rhombohedral Al2Se3 (aluminium selenide) (R3), Se_i×, supercell size: 30 atoms / PBE0@PBE / calculated largest E_g near the Fermi energy 1.951 eV / calculated energy separation between the highest filled and lowest empty states 1.951 eV [observed: undoped Al2Se3 (defect wurtzite, P63mc): band gap 3.1 eV (300 K)]
orthorhombic SbSI (antimony sulfide iodide) (Pnma) / HSE06@PBE / calculated largest E_g near the Fermi energy 2.276 eV / calculated energy separation between the highest filled and lowest empty states 2.276 eV [observed: band gap 1.88 eV]
rhombohedral SnZnSeTe (R3m), V_Zn×, supercell size: 28 atoms / DFT-LDA / calculated largest E_g near the Fermi energy 0.576 eV / calculated energy separation between the highest filled and lowest empty states 0.000 eV
rhombohedral alite (tricalcium silicate), V_O× (site 2 of 9), supercell size: 27 atoms / HSE06 hybrid DFT / calculated largest E_g near the Fermi energy 3.510 eV / calculated energy separation between the highest filled and lowest empty states 3.510 eV
orthorhombic Al3BN4 (Cmc21) / B3LYP / calculated largest E_g near the Fermi energy 5.754 eV / calculated energy separation between the highest filled and lowest empty states 5.754 eV
triclinic NbOI2 (niobium oxide diiodide) (P1), V_O×, supercell size: 32 atoms / r²SCAN0 (remark: doubtful) / calculated largest E_g near the Fermi energy 1.517 eV / total spin moment per cell 0.000 Bohr magnetons [observed: NbOI2 (C2): optical gap 1.74 eV (nanostructure, 100 nm, optical absorption)]
cubic Sr4Te3S (Pm-3m) / HSEsol / calculated largest E_g near the Fermi energy 2.585 eV / calculated energy separation between the highest filled and lowest empty states 2.585 eV
trigonal In3Ga2AlN6 (P3m1), In_Ga× (site 2 of 2), supercell size: 36 atoms / r2SCAN meta-GGA / calculated largest E_g near the Fermi energy 0.815 eV / calculated energy separation between the highest filled and lowest empty states 0.815 eV
C (Fd-3m), Si substituting for C, 1 in 54 / HSE06@PBE / calculated largest E_g near the Fermi energy 4.974 eV / calculated energy separation between the highest filled and lowest empty states 4.974 eV [observed: C (diamond, Fd-3m): band gap 5.47 eV (undoped)]
HfZrO4 (P21/m), neutral Hf-on-Zr antisite, 24-atom cell / HSE06@PBE / calculated largest E_g near the Fermi energy 6.314 eV / calculated energy separation between the highest filled and lowest empty states 6.314 eV
InGaAl2O6 (R3), neutral O vacancy (4-fold site), 40-atom cell / PBEsol+D3 / calculated largest E_g near the Fermi energy 2.004 eV / calculated energy separation between the highest filled and lowest empty states 2.004 eV
monoclinic WMo3S4Se4 (Cm) / HSE06@PBE / calculated largest E_g near the Fermi energy 1.262 eV / calculated energy separation between the highest filled and lowest empty states 1.262 eV
InGaN2 (P-4m2), Eu substituting for In, under -0.5% of biaxial strain in the (001) plane (on the ordered crystal's own axes), 25% Eu / HSE06 hybrid DFT / calculated largest E_g near the Fermi energy 1.351 eV / calculated energy separation between the highest filled and lowest empty states 1.351 eV / total spin moment per cell 6 Bohr magnetons / largest local magnetic moment (spin contribution) 5.857 Bohr magnetons [observed: In0.5Ga0.5N (alloy, wurtzite, P63mc): band gap 1.75 eV (film, 295 K, optical absorption)]
Cd8S4Se3Te (Pm), neutral Se vacancy (site 1 of 3), 32-atom cell / DFT (PBE) / calculated largest E_g near the Fermi energy 0.435 eV / calculated energy separation between the highest filled and lowest empty states 0.435 eV
MgZn3O4 (Pm-3m) / HSE06@PBE (remark: doubtful: the step to a band edge, which was taken from another method's bands, may not hold here) / calculated largest E_g near the Fermi energy 2.764 eV / calculated energy separation between the highest filled and lowest empty states 2.764 eV [observed: MgZn3O4 (alloy, P63mc): band gap 3.83 eV (film, optical absorption)]
rhombohedral Li2TaNbS6 (R3), Nb_Li× (site 2 of 2), supercell size: 30 atoms / DFT (PBEsol) (remark: doubtful) / calculated largest E_g near the Fermi energy 0.292 eV
cubic SnC7 (P-43m), Al_Sn, on 1 of 4 sublattice sites / DFT (PBE) / calculated largest E_g near the Fermi energy 1.509 eV / calculated energy separation between the highest filled and lowest empty states 0.000 eV
trigonal Zr2S3Se (P3m1) / DFT-LDA / calculated largest E_g near the Fermi energy 0.312 eV / calculated energy separation between the highest filled and lowest empty states 0.312 eV
GaS (gallium(II) sulfide), Br_S in a sheet, on 1 of 18 sublattice sites / HSE06 hybrid DFT / calculated largest E_g near the Fermi energy 2.269 eV / calculated energy separation between the highest filled and lowest empty states 0.324 eV / largest local magnetic moment (spin contribution) 0.120 Bohr magnetons
GeSi3O8 (P2/m), Hf substituting for Ge, 1 in 4 / rev-vdW-DF2 / calculated largest E_g near the Fermi energy 3.402 eV / calculated energy separation between the highest filled and lowest empty states 3.402 eV
trigonal GaAl2As2P (P3m1) / WC / calculated largest E_g near the Fermi energy 1.179 eV / calculated energy separation between the highest filled and lowest empty states 1.179 eV
trigonal Zn2SSe (P3m1) / HSE06@PBE / calculated largest E_g near the Fermi energy 2.269 eV / calculated energy separation between the highest filled and lowest empty states 2.269 eV
triclinic Sb4S3Te3 (P1), Hf_Sb (site 2 of 4), on 1 of 12 sublattice sites / DFT (PBE) / calculated largest E_g near the Fermi energy 0.453 eV / calculated energy separation between the highest filled and lowest empty states 0.000 eV
thenardite (Na2SO4) (Fddd), Cl substituting for O, 1 in 16 / HSE06+D3(BJ) / calculated largest E_g near the Fermi energy 2.973 eV / calculated energy separation between the highest filled and lowest empty states 2.537 eV / total spin moment per cell 1 Bohr magnetons / largest local magnetic moment (spin contribution) 0.127 Bohr magnetons